DFT results

## AgCuAs2Te2 (100) surface (space group Pmn21), t_film = 4.4 Å
DFT (PBE) results
VBM depth below vacuum: 4.82 eV

## CuAu-ordered InAlAs2 (space group P-4m2), neutral lithium interstitial defect, 32-atom cell, μ_i = μ_i(pure element)
DFT (PBEsol) results
remark: doubtful: it includes the strain energy of another functional's geometry
formation enthalpy: 0.21 eV

## Mg2ZnS3 (space group Immm), substitutional copper impurity at the zinc site, 1/5 substitution
revPBE+D3 results
remark: doubtful
total magnetic moment per cell: 0.121 μB
max. atomic spin moment m_s: 0.048 μB

## FeCo2Pt (110) surface (space group Pmmm), t_film = 8.4 Å
DFT (PBE) results
N(E) within ~0.2 eV of E_F: 0.949 states/eV per atom
spin polarisation of the electronic states near the Fermi level: -62.70 %
max. atomic spin moment m_s: 2.882 μB

## ScIn2AlO6 (space group R3), substitutional gallium impurity at the aluminum site, 1/4 substitution
DFT (PBE) results
ΔE_sub: 2.89 eV

## Hf2TiCN2 (space group Imm2), neutral N-on-C antisite, 30-atom cell
DFT (PBE) results
N(E) within ~0.4 eV of E_F: 0.323 states/eV per atom

## BiSbTe3 (space group R3m), freestanding sheet, 1 ML
PBE+D3 results
VBM depth below vacuum: 5.17 eV

## α-magnesium sulphate
r2SCAN meta-GGA results
a-axis lattice constant: 6.399 Å
lattice parameter b: 7.052 Å
lattice constant c: 6.073 Å
mass per unit volume: 2.917 g cm⁻³
nearest-neighbor distance averaged over all atoms: 1.558 Å
avg. distance from Mg to its 6 NNs: 2.080 Å
observed: a = 5.169, b = 7.868, c = 6.467 Å (4 K, diffraction, on the paper's own axes), density 2.96 g/cm³ (orthorhombic)

## CdZn7S8 (space group P3m1), substitutional phosphorus impurity at the sulfur site (site 3 of 8), 4.17% P doping
r2SCAN meta-GGA results
remark: doubtful
total magnetic moment per cell: 0.191 μB
max. atomic spin moment m_s: 0.028 μB

## MoSi2C3 (space group P3m1), neutral silicon-on-carbon antisite defect (next to 3 Mo and 1 Si), 24-atom cell, μ_i = μ_i(pure element)
DFT (PBE) results
formation enthalpy: 1.63 eV

## Nb3Te4 (0001) surface (space group P63/m), t_film = 3.6 Å
r²SCAN+rVV10 results
theoretical energy band gap: 0.00 eV
observed: bulk Nb3Te4 (Nb3Te4 type, P63/m): band gap 0 eV (a metal, no gap)

## In3P2As (space group P3m1), neutral vacant indium site (site 6 of 6), 36-atom cell, μ_i = μ_i(pure element)
r²SCAN+D3(BJ) results
remark: doubtful: it includes the strain energy of another functional's geometry
formation enthalpy: 4.32 eV

## C15 SrIr2, neutral nitrogen interstitial defect, supercell of 24 atoms, under strontium-rich conditions
DFT (PBEsol) results
formation enthalpy: 0.12 eV

## GaSe (gallium(II) selenide) (space group P-6m2), freestanding sheet, number of layers: 2
DFT-LDA results
theoretical E_g^dir: 1.370 eV
observed: bulk GaSe (P-6m2): smallest direct gap 2.13 eV (10 K, quoted from Cingolani 1988)

## FeAl2B6 (space group C2/m), neutral B-on-Al antisite, 27-atom cell, from the pure elements
optB88-vdW results
remark: doubtful: it includes the strain energy of another functional's geometry
formation enthalpy: 2.07 eV

## H2P2ZrO6 (space group P-3m1), freestanding sheet, number of layers: 2
PBE+D3(BJ) results
CBM depth below vacuum: 2.22 eV